| Crystal | Space group | Case | experiment | Method | Result |
|---|---|---|---|---|---|
| GeGa2Te4 | R-3m | +3% uniaxial strain along [0001] | - | rev-vdW-DF2 | length of lattice vector a 4.073 Å; c lattice constant 40.29 Å; volumetric mass density 6.218 g/cm³; average nearest-neighbor distance 2.812 Å; shortest bond length from Ga to its first coordination sphere 2.736 Å; longest Ga bond length in the first coordination shell 3.075 Å |
| NaICl2 | R-3m | - | - | HSEsol | theoretical bandgap 3.16 eV |
| TiS2 (titanium sulfide) | P-3m1 | +1% biaxial strain in the (0001) plane | - | PBE+D3(BJ) | average Fermi velocity 3.114 10⁵ m/s; energy relative to the unstrained structure 1.589 meV per atom; average of the two in-plane principal stresses (tension taken as positive) 1.664 GPa |
| Pb2SnTiO6 (lead tin titanium oxide) | Pmm2 | - | - | r²SCAN | E_form -2.05 eV atom⁻¹ |
| tetragonal rutile SnO2 | - | started as rutile | volume = 11.92 Å³/atom (diffraction) | rigid-ion Morse (force field) | mean atomic volume 12.0 Å³ per atom |
| MgMn7O8 | Cm | - | - | PBE+U | maximum site-projected spin moment 4.550 μ_B |
| Cd2HfZrO6 (cadmium hafnium zirconium oxide) | P4/mmm | - | - | GGA-PBE | softest optical mode frequency at q = 0 (negative if unstable) -225.2 cm^-1 |
| Sr3HfTi2O9 (strontium hafnium titanium oxide) | P4/mmm | +1.6% biaxial strain in the (110) plane, other dimensions held | - | r²SCAN | theoretical bandgap 2.11 eV |